FeCoPt5 (space group No. 160), +0.5% uniaxial strain along [0001] by EAM (force field) → volume 14 Å³ per atom
KTlO (space group C2/m), +0.8% uniaxial strain along [100] by HSE06 hybrid DFT → volume 24 Å³ per atom [lab value: unstrained KTlO (C2/m): volume 23.41 Å³/atom (diffraction)]